Task: estimate the r2SCAN meta-GGA result for Th5Sn3 (P6_3/mcm).
Answer: volume 31.3 Å³ per atom
In experiments on it, the volume is 30.53 Å³/atom (diffraction).

Q: What does at 532 nm, r2SCAN carried to HSE06's gap by Miller's rule give for Zn(IO3)Cl (R3) (wavelength: 532)?
A: The phase-matched effective d at 532 nm in the best direction is 0.00 pm/V, the phase-matched d²/n³ at 532 nm is 0.00 pm²/V², the powder's d at 532 nm is 4.56 pm/V and the largest d for like polarisations at 532 nm is 6.70 pm/V.